Computed values

Calculations on Ta2AsP (Imm2) with PBE yield a mean atomic volume of 16.8 Å³/atom.
Calculations on hexagonal ordered InGa₀.₅Al₀.₅O₃ (#187) ((0001) in-plane biaxial strain of -0.5%) with PBEsol yield a mean atomic volume of 11.4 Å³/atom.
Calculations on monoclinic SnGeSiN₄ (#6) ((100) in-plane biaxial strain of +1.5%) with PET-OMAD-S (machine-learned potential) yield a mean atomic volume of 13.2 Å³/atom.
Calculations on Ca3Hf3Sn2C2 (P-4m2) with PBEsol yield a mean atomic volume of 20.1 Å³/atom.
With LDA, we obtain for zinc-blende InSb (F-43m) a mean atomic volume of 33.7 Å³/atom. When it is measured, the volume is 33.98 Å³/atom (diffraction).
Calculations on rhombohedral TaNbCN (#160) ((112̄0) in-plane biaxial strain of +3%) with LDA yield a mean atomic volume of 11.1 Å³/atom.
Calculations on NaMo6Se8 (R-3) with GFN1-xTB (tight binding) yield a mean atomic volume of 20.2 Å³/atom. Experimentally, it has a volume of 20.66 Å³/atom (300 K, diffraction).
With PET-OMat-S+D3(BJ) (machine-learned potential), we obtain for monoclinic ordered W₀.₂₅Mo₀.₇₅S₁.₅Se₀.₅ (#6) (uniaxial strain ε = -1% along [010]) a mean atomic volume of 18.0 Å³/atom.
Calculations on tetragonal carbon dioxide (CO₂) (#119) with PBEsol+D3(BJ) yield a mean atomic volume of 8.0 Å³/atom. Experiment gives CO2 (Pa-3) a volume of 14.82 Å³/atom (150 K, diffraction).
Calculations on tetragonal lithium gold antimonide (LiAuSb) (#129) ((100) in-plane biaxial strain of -2%) with MACE-MPA-0 (machine-learned potential) yield a mean atomic volume of 22.6 Å³/atom.
With PBE, we obtain for orthorhombic tantalum vanadium niobium oxide (Ta₂VNbO₁₀) (#38) (external pressure of 10 GPa) a mean atomic volume of 15.0 Å³/atom.
With GFN1-xTB (tight binding), we obtain for wurtzite SiGe (P63mc) (+1.6% biaxial strain in the (10-10) plane) a mean atomic volume of 23.7 Å³/atom.
Calculations on orthorhombic LaHfNO₂ (#51) (external pressure of 3 GPa) with MACE-MPA-0+D3(BJ) (machine-learned potential) yield a mean atomic volume of 13.7 Å³/atom.
With PET-MAD-S 1.6 (machine-learned potential), we obtain for eulytine (bismuth orthosilicate) (uniaxial strain ε = -0.8% along [001]) a mean atomic volume of 14.3 Å³/atom. In experiments on unstrained Bi4Si3O12 (I-43d), the volume is 14.38 Å³/atom (diffraction).
Calculations on wurtzite cadmium(II) telluride (#186) with PBE yield a mean atomic volume of 35.9 Å³/atom. When CdTe (F-43m) is measured, the volume is 34.01 Å³/atom (diffraction).
With SevenNet-l3i5 (machine-learned potential), we obtain for GeMnO₃ ilmenite (remark: not the ground state) a mean atomic volume of 10.9 Å³/atom. In experiments on GeMnO3 (Pbca), the volume is 12.20 Å³/atom (diffraction).
With LDA, we obtain for cubic nickel mercury carbide (Ni₃HgC) (#221) a mean atomic volume of 10.9 Å³/atom.
Calculations on quartz (silicon(IV) oxide) (#152) ((0001) in-plane biaxial strain of -1.5%) with vdW-DF-cx yield a mean atomic volume of 11.7 Å³/atom. When unstrained SiO2 (P3221) is measured, the volume is 12.55 Å³/atom (diffraction).
Calculations on TiWCr2C2 (P4mm) with PBEsol yield a mean atomic volume of 10.7 Å³/atom.
Calculations on wurtzite gallium monophosphide (uniaxial strain ε = +1% along [112̄0]) with GFN1-xTB (tight binding) yield a mean atomic volume of 22.6 Å³/atom. As measured, unstrained GaP (F-43m) has a volume of 20.24 Å³/atom (diffraction).
Calculations on orthorhombic In₂B₄N₃P₃ (#38) (external pressure of 6 GPa) with PBE+D3(BJ) yield a mean atomic volume of 13.2 Å³/atom.
Calculations on monoclinic Ga₃Al₄P₂As₅ (#8) with GFN1-xTB (tight binding) yield a mean atomic volume of 22.3 Å³/atom.
Calculations on tetragonal ordered Ba₀.₅Ca₀.₅MnBi₂ (#99) with PBEsol (remark: not the ground state) yield a mean atomic volume of 28.4 Å³/atom.
With PBE, we obtain for orthorhombic NbRuCo₂ intermetallic (#25) (uniaxial strain ε = -0.5% along [100]) a mean atomic volume of 13.0 Å³/atom.
With PBEsol, we obtain for platinum (Pt) a mean atomic volume of 14.9 Å³/atom. In experiments on it, the volume is 15.09 Å³/atom (diffraction).
With PBE+D3(BJ), we obtain for orthorhombic AlB₃P₄ (#44) a mean atomic volume of 16.8 Å³/atom.
Calculations on wurtzite zinc telluride with PBEsol yield a mean atomic volume of 28.0 Å³/atom. In experiments on it, the volume is 27.59 Å³/atom (diffraction).
Calculations on orthorhombic PdAg₂ intermetallic (#71) (external pressure of 9 GPa) with PBE yield a mean atomic volume of 15.8 Å³/atom.
With PET-MAD-S 1.6 (machine-learned potential), we obtain for hexagonal pentatantalum trisilicide (#193) a mean atomic volume of 15.9 Å³/atom. Measurements on Ta5Si3 (I4/mcm) find a volume of 15.76 Å³/atom (diffraction).
With PBE, we obtain for rhombohedral ordered Cd₀.₅Zn₀.₅S (#160) a mean atomic volume of 23.0 Å³/atom.
With PBEsol, we obtain for cubic silver sulfide (Ag₈S) (#216) a mean atomic volume of 19.4 Å³/atom.
With MACE-MPA-0 (machine-learned potential), we obtain for tetragonal ordered Mg₀.₂Zn₀.₈O (#119) ((110) in-plane biaxial strain of +2%) a mean atomic volume of 12.5 Å³/atom.